GGA-PBE run on D023 HfAl3(100) surface, 10.0-Å-thick slab finished: specific surface energy = 1.67 J/m2
GGA-PBEsol run on Ga3 Li1(111) surface (Pm-3m), 4.6-Å-thick slab finished: specific surface energy = 0.60 J/m2
GGA-PBEsol run on B1 PbS(001) surface, 15.0-Å-thick slab finished: electron affinity (EA) = 3.63 eV [measured: PbS (Fm-3m): electron affinity = 4.6 eV (300 K)]
RPBE run on monoclinic ZrO2(010) surface, 7.9-Å-thick slab (remark: doubtful: it includes the strain energy of another functional's geometry) finished: specific surface energy = 2.07 J/m2 [measured: ZrO2 (monoclinic, P21/c): mean surface energy = 2.9 J/m² (surface enthalpy, hydrated surface, averaged over facets, calorimetry on nanoparticles)]
GGA-PBE run on Al2PAs (R3m), neutral Al-on-As antisite, under +1.2% of biaxial strain in the (0001) plane ({111} on the underlying cubic axes), 28-atom cell finished: average displacement of first-nearest-neighbor atoms away from the defect site = 0.096 Å, maximum host-atom displacement = 0.111 Å
GGA-PBEsol run on wurtzite GaAs(11-20) surface, 8.0-Å-thick slab finished: mean distance to the closest neighbouring atom = 2.437 Å, film thickness t from the outermost nuclear positions = 6.463 Å, shortest interatomic distance = 2.419 Å
r2SCAN+rVV10 run on Hf1 Se4 W1 (Cm), 2D slab, layer number N = 1 finished: work function φ = 5.80 eV
GGA-PBEsol run on Mo1 Nb1(010) surface (Cmmm), 18.2-Å-thick slab finished: specific surface energy = 2.74 J/m2
GGA-PBEsol run on Al1 In1 N2 (P-4m2) finished: volume = 12.8 Å^3/atom
r²SCAN run on Al1 As2 Ga2 Sb1 (Imm2) finished: lattice parameter a = 4.128 Å, unit-cell edge length b = 4.132 Å, unit cell dimension c = 17.48 Å
HSE run on Bi1 Sb1 Sn1 Te4 (R3m), 2D slab, layer number N = 1 (remark: doubtful) finished: electron affinity (EA) = 4.21 eV
GGA-PBEsol run on As3 Ga2 In1 (Imm2) finished: E_f = -0.26 eV per atom
GGA-PBE run on WReO6 (P4/mmm), Cl substituting for O (next to 2 Re), 1 in 24 finished: lattice parameter a = 5.372 Å, unit cell dimension c = 3.899 Å, average distance from the impurity site to the 2 nearest atoms = 2.382 Å, relative variation of the volume per atom = 1.411 %
SevenNet-l3i5+D3(BJ) (machine-learned potential) run on Al1 H3 (Pnnm), neutral Al monovacancy (site 1 of 2), in the hydrogen-rich limit, using a cell of 48 atoms finished: formation energy = 2.46 eV
GGA-PBE run on Ba1 S2 (C2/c) finished: lattice parameter a = 9.324 Å, unit-cell edge length b = 4.823 Å, unit cell dimension c = 9.099 Å, density = 3.697 g/cm^3, mean distance to the closest neighbouring atom = 2.480 Å, angle between the a and c axes of the conventional cell = 117.8 ° [measured: a = 9.299, b = 4.736, c = 8.993 Å (diffraction, on the paper's own axes), density = 3.84 g/cm³ (YbS2 type, single crystal, X-ray density, X-ray diffraction)]
r²SCAN run on Mg2 O3 Zn1 (P2/m) finished: lattice parameter a = 5.175 Å, unit-cell edge length b = 2.991 Å, unit cell dimension c = 7.319 Å
GGA-PBE run on As4 Cd2 K1 Rb1 Y2 (Cm) (remark: doubtful: it includes the strain energy of another functional's geometry) finished: E_f = -0.70 eV per atom
GGA-PBEsol run on As2 Hf3 S3(10-10) surface (P-62m), 18.5-Å-thick slab finished: work function φ = 4.34 eV
GGA-PBEsol run on N3 Nb1 Zr2(10-10) surface (P-3m1), 8.3-Å-thick slab finished: mean density of states in a window of roughly ±0.2 eV centred on EF = 0.556 states/eV per atom
GGA-PBEsol run on Mg2Cu3Si (P63/mmc), (10-10) surface, 8.6 Å film finished: computed energy gap = 0.00 eV
GGA-PBE run on ScAlN2 (P3m1), C substituting for N (next to 3 Al and 1 Sc), 1 in 18 (remark: doubtful) finished: net spin magnetization integrated over the cell = 1 μ_B
GGA-PBE run on In3 Ni1 Pd1(11-20) surface (P3m1), 4.4-Å-thick slab (remark: doubtful: it includes the strain energy of another functional's geometry) finished: specific surface energy = 0.87 J/m2
GGA-PBEsol run on Co3 Mn1 Si4 (R3) finished: mean density of states in a window of roughly ±0.4 eV centred on EF = 0.663 states/eV per atom, spin polarization around the Fermi energy = -22.60 %, largest local magnetic moment (spin contribution) = 0.586 μ_B
GGA-PBE run on Ag2 Na1 S4 Sb1 (I-42m), neutral Na-on-Sb antisite, 32-atom supercell, elemental reference states (remark: doubtful) finished: formation energy = 2.93 eV
PET-OMat-S+D3(BJ) (machine-learned potential) run on S3 Sb2 (R-3m), neutral S-on-Sb antisite, S-rich chemical potentials, 35 atoms per supercell, biaxial ε∥ = +1.5% in (0001) finished: formation energy = 0.99 eV
r²SCAN run on Ru3Pt (P-6m2), Ag substituting for Ru (site 3 of 4), under -1% of biaxial strain in the (0001) plane, 16.7% Ag finished: mean density of states in a window of roughly ±0.4 eV centred on EF = 1.012 states/eV per atom
LDA run on Al3 As4 Ga3 P2 (P3m1), neutral P monovacancy (next to 1 Al and 3 Ga), 36-atom host supercell finished: computed occupied-unoccupied gap = 0.000 eV
GGA-PBE run on InAl3N4 (P3m1), (11-20) surface, 8.0 Å film finished: computed energy gap = 1.42 eV
LDA run on Co1 Si2, film, in (110) orientation,, thickness of about 8 Å, with substitution of the outermost Si by Cu finished: net spin moment = 0.00 μB/atom
PBE+D3(BJ) run on As1 Bi1 Sb2 Se3 Te3 (Pm) finished: volume = 28.4 Å^3/atom
r²SCAN run on Cd1 Mg4 O5 (I-4m2) finished: lattice parameter a = 3.286 Å, unit cell dimension c = 23.43 Å
PBE+D3 run on chalcopyrite CdSnAs2(110) surface (I-42d), 6.5-Å-thick slab finished: computed energy gap = 0.40 eV [measured: bulk CdSnAs2 (chalcopyrite, I-42d): band gap = 0.26 eV]